Calculated properties

AIREBO (force field) gives C (Fd-3m) a mean atomic volume of 6 Å³/atom. As measured, it has a volume of 5.67 Å³/atom (diffraction). GLLB-SC gives HfZrO4 (hafnium zirconate) (Pc) (ε_biax = -1% in the (001) plane) a hole conductivity effective mass (directional harmonic mean) of 1.539 m_0. PBE+U predicts that Ba4V2O9 (P63/m) has an enthalpy of formation of -2.9 eV atom⁻¹. PET-OMAD-S (machine-learned potential) gives Ba2YNbO6 (Fm-3m) (+3.6% shear strain between [110] and [001]) (remark: without LO-TO splitting) a maximum zone-center phonon frequency (no LO-TO splitting) of 788 1/cm. As measured, unstrained Ba2YNbO6 (Fm-3m) has a highest zone-centre phonon of 806 cm⁻¹ (powder, Raman). DFT (LDA) gives Sc5In2N7 (R-3m) (+2.25% biaxial strain in the (0001) plane) a theoretical E_g (direct) of 1.563 eV. DFT (PBEsol) gives Sc3GaN4 (R-3m) a static dielectric constant of 48. rVV10 predicts that GeBiSb3Se7 (P3m1) has a mean atomic volume of 28 Å³/atom. GW (G₀W₀@PBE) gives B4 magnesium selenide (sheared by +1.8% between the [0001] and [11-20] axes) a theoretical E_g (direct) of 4.126 eV. Experimentally, unstrained MgSe (zinc blende, F-43m) has a band gap of 4.05 eV (300 K). rev-vdW-DF2 predicts that Li6F5Br (P2/m) (pressure: 4 GPa) (remark: doubtful) has a hole conductivity effective mass (directional harmonic mean) of 0.561 m_0. TPSS predicts that Li2TaNbO6 (R-3) (+1.6% biaxial strain in the (0001) plane) has an average electron effective mass of 0.61 m_0. DFT (PBE) gives K2AuMnCl6 (P-3m1) a crystallographic density D_x of 3.281 g/cm³, an average nearest-neighbor distance of 2.674 Å, a lattice constant a of 7.029 Å, a unit-cell edge length c of 6.419 Å and an average nearest-neighbor distance at the 12-coordinate K site of 3.666 Å. DFT (PBEsol) predicts that ZrAl3-type MnPd3 (magnetic ordering: ferromagnetic) has a mean atomic volume of 14 Å³/atom. In the lab, MnPd3 (I4/mmm) shows a volume of 14.83 Å³/atom (diffraction). DFT (PBEsol) gives SnGe7Si4 (P3m1) (ε_biax = +3% in the (0001) plane) an out-of-plane strain normal to (0001) of -0.974 %. DFT (r2SCAN) gives LiGa3 (Pm-3m) (lattice parameters set to LiAl3 values) a density of states within about 0.2 eV of the Fermi energy of 0.302 states/eV per atom. DFT (LDA) predicts that Bi2TaS3 (P-3m1) (pressure: 1 GPa) has a lattice constant a of 4.253 Å, a unit-cell edge length c of 8.009 Å, a crystallographic density D_x of 9.202 g/cm³, an average nearest-neighbor distance of 2.753 Å and an average nearest-neighbor distance at the 6-coordinate Ta site of 2.547 Å. DFT (PBEsol) predicts that HfTiO4 (hafnium titanate) (Pmmm) (ε_biax = -2% in the (001) plane) has a strain energy E_s of 18.38 meV/atom and an avg. in-plane stress (+ = tension) of -13.08 GPa. PBE+D3(BJ) gives WSSe (P3m1) (-0.75% uniaxial strain parallel to [11-20]) a mean atomic volume of 19 Å³/atom. DFT (LDA) predicts that CuPt-ordered InGaP2 (ε_biax = -1.5% in the (0001) plane) has a mean atomic volume of 22 Å³/atom. DFT (LDA) gives SnSiO4 (I41md) a C33 of 595.8 GPa, a C44 of 123.2 GPa, a Voigt-Reuss-Hill Poisson ratio ν_VRH of 0.308, a longitudinal acoustic velocity (polycrystalline average) of 7.931 km/s, an aggregate shear-wave velocity V_S of 4.180 km/s and a Θ_D (elastic) of 649.9 K. MACE-MPA-0 (machine-learned potential) predicts that WSiO4 (F-43m) has a C11 of 69.94 GPa, a C12 of 84.80 GPa and a C44 of -13.32 GPa. mBJ gives Mg4SnZnO6 (P2/m) (pressure: 6 GPa) a theoretical energy gap of 1.1 eV. GW (G₀W₀@LDA) predicts that BaBrI (F-43m) (pressure: 4 GPa) has a theoretical energy gap of 5.7 eV. In experiments on BaBrI (Pnma) at ambient pressure, the band gap is 5.58 eV (measured exciton peak). PET-OMat-S (machine-learned potential) predicts that SnGe2Si7 (R3m) has an enthalpy of formation of 0.1 eV atom⁻¹. PET-OMat-S (machine-learned potential) predicts that AlTa5C6 (P-3m1) has a C44 of 161.1 GPa, a Voigt-Reuss-Hill Poisson ratio ν_VRH of 0.261, a longitudinal acoustic velocity (polycrystalline average) of 6.366 km/s, an aggregate shear-wave velocity V_S of 3.622 km/s and a Θ_D (elastic) of 538.4 K. MACE-MPA-0 (machine-learned potential) gives ZrTi3S8 (C222) (ε_biax = -1.5% in the (001) plane) a mean atomic volume of 21 Å³/atom. SevenNet-l3i5 (machine-learned potential) predicts that WMoCuAl5 (P4/mmm) (remark: without LO-TO splitting) has a maximum zone-center phonon frequency (no LO-TO splitting) of 343 1/cm. MACE-MPA-0 (machine-learned potential) gives In3Ga2N4As (R3m) a B_0 of 97 GPa. DFT (r2SCAN) predicts that Ni3Al4 (C2/m) (+2% uniaxial strain along [010]) has a density of states within about 0.2 eV of the Fermi energy of 0.473 states/eV per atom. EAM (force field) predicts that WMo3 (P2/m) (-1.2% uniaxial strain parallel to [001]) has a mean atomic volume of 16 Å³/atom. DFT (PBEsol) predicts that InP (indium monophosphide) has an average electron effective mass of 0.05 m_0. Measurements on it find an electron mass of 0.0795 m_e (zincblende, Gamma valley). DFT (PBE) gives cubic calcium titanium trioxide (Pm-3m) (remark: doubtful) a hole conductivity effective mass (directional harmonic mean) of 1.184 m_0. LAK predicts that GaAl2B3N6 (P3m1) (at 2 GPa) has a density of states within about 0.4 eV of the Fermi energy of 0.033 states/eV per atom.